Computed values

Calculations on MoMn3Zn4 (P4/mmm) with PBE yield a density of states N(E) averaged over approximately EF ± 0.2 eV of 0.539 states/eV per atom, a degree of spin polarisation around EF of -9.64 % and a max. atomic spin moment ms of 3.112 Bohr magnetons.

With PET-OMat-S (machine-learned potential), we obtain for Pb2Ge2Se3Te3 (Cm) (+3% uniaxial strain along [010]) an atomic volume of 29.1 A^3/atom.

Calculations on monoclinic SnGeSiSe6 (P2) (+0.8% equibiaxial strain in (100)) with PBEsol yield a longest center-to-vertex distance in the Ge coordination polyhedron of 2.420 Å and an out-of-plane strain ε⊥ for the (100) orientation of -1.060 %.

With WC, we obtain for hexagonal ZrWB4 (P-6m2) (remark: doubtful: it includes the strain energy of another functional's geometry) a heat of formation of -0.53 eV atom⁻¹.

With Stillinger-Weber (force field), we obtain for rhombohedral Zn6HgTe7 (R3m) a G_VRH of 18.98 GPa, a Hill-averaged Young's modulus of 50.53 GPa, an elastic stiffness coefficient c11 of 78.46 GPa, an elastic stiffness coefficient c12 of 37.70 GPa, an elastic stiffness coefficient c13 of 34.82 GPa and an elastic stiffness coefficient c33 of 77.62 GPa.

With PBEsol, we obtain for monoclinic ordered NiPtGe0.5Si1.5 (Pm) (at a pressure of 10 GPa) a lattice constant a of 5.765 Å, a cell parameter along the b axis of 3.451 Å, a c-axis length of 10.53 Å, a crystallographic density Dx of 10.54 g/cm3, a nearest-neighbor distance averaged over all atoms of 2.323 Å and a smallest first-neighbour distance of nickel of 2.237 Å.

With PBE, we obtain for ferroelectric LiNbO3 (R3c) (uniaxial [11-20] strain of +0.8%) a lattice constant a of 5.192 Å, a c-axis length of 13.99 Å, a crystallographic density Dx of 4.487 g/cm3, a nearest-neighbor distance averaged over all atoms of 1.924 Å, a smallest first-neighbour distance of niobium of 1.880 Å and a longest center-to-vertex distance in the Nb coordination polyhedron of 1.893 Å. Experiment gives unstrained LiNbO3 (R3c) a = 5.148, c = 13.863 Å (single crystal, congruent composition). Experiment gives unstrained LiNbO3 (trigonal 3m, R3c) a density of 4.64 g/cm³ (single crystal).

With PBE, we obtain for rhombohedral TaRu11 (R32) a crystallographic density Dx of 12.70 g/cm3, a nearest-neighbor distance averaged over all atoms of 2.648 Å, a lattice constant a of 4.745 Å, a c-axis length of 26.01 Å and an average Ta-site bond length (12 nearest neighbors) of 2.727 Å.

With MACE-MPA-0 (machine-learned potential), we obtain for hexagonal Th2PdAu3 (P-6m2) a G_VRH of 16.44 GPa, a Hill-averaged Young's modulus of 46.91 GPa, an elastic stiffness coefficient c11 of 165.0 GPa, an elastic stiffness coefficient c12 of 141.8 GPa, an elastic stiffness coefficient c13 of 77.10 GPa and an elastic stiffness coefficient c33 of 108.0 GPa.

With PBEsol, we obtain for Th2Ag (I4/mcm) (remark: without LO-TO splitting) an ω_max(Γ) of 163 cm⁻¹.

Calculations on monoclinic HfTaMoC3 (C2/m) with LDA yield a density of states N(E) averaged over approximately EF ± 0.4 eV of 0.393 states/eV per atom.

Calculations on wurtzite CdSe (P63mc) (+2.4% equibiaxial strain in (0001)) with bond-order (force field) (remark: without LO-TO splitting) yield an ω_max(Γ) of 219 cm⁻¹.

With r²SCAN, we obtain for orthorhombic LaScAl2O6 (Imm2) (uniaxial [001] strain of +1.5%) an energy relative to the unstrained structure of 2.358 meV atom⁻¹ and a uniaxial normal stress (compression negative) of 5.107 GPa.

With PBEsol, we obtain for monoclinic TiPt3Si4 (Pm) a density of states N(E) averaged over approximately EF ± 0.2 eV of 0.574 states/eV per atom.

With MACE-MPA-0+D3(BJ) (machine-learned potential), we obtain for Zr3HfO8 (P-4m2) an atomic volume of 11.4 A^3/atom.

With HSEsol, we obtain for trigonal Pb2SnSe3 (P-3m1) a calculated min. direct gap of 0.409 eV. When Pb2SnSe3 (alloy, Fm-3m) is measured, the band gap is 0.1 eV (film, doped, 2 K, infrared Landau-level magneto-spectroscopy).

Calculations on orthorhombic Ta3Mo2C5 (Immm) (+1% equibiaxial strain in (100)) with PBE yield a longest center-to-vertex distance in the Ta coordination polyhedron of 2.241 Å and an out-of-plane strain ε⊥ for the (100) orientation of -0.611 %.

With PBE+D4, we obtain for AgBiO2 (P4mm) a heat of formation of -0.63 eV atom⁻¹.

Calculations on monoclinic ordered Sn0.5Si0.5O2 (C2) (uniaxial [001] strain of -2%) with PBE yield an energy relative to the unstrained structure of 0.906 meV atom⁻¹ and a uniaxial normal stress (compression negative) of -0.613 GPa.

With PET-OMat-S (machine-learned potential), we obtain for orthorhombic RuCoPdSi6 (Imm2) an atomic volume of 14.5 A^3/atom.

With PBEsol, we obtain for hexagonal MoB2 (P63/mmc) an elastic stiffness coefficient c33 of 703.4 GPa and an elastic stiffness coefficient c44 of 234.1 GPa.

With r²SCAN+rVV10, we obtain for PbSnO2 (Cmc21) (at 4.5 GPa) an atomic volume of 16.3 A^3/atom.

Calculations on beta-Ti3Au (Pm-3n) (+1.6% equibiaxial strain in (001)) with vdW-DF-C09 yield an atomic volume of 16.4 A^3/atom. Experiment gives unstrained Ti3Au (Pm-3n) a volume of 16.54 Å³/atom (diffraction).

With PBE, we obtain for PbAl2TiO6 (I-42m) (at 20 GPa) (remark: doubtful) a me* of 1.35 m₀.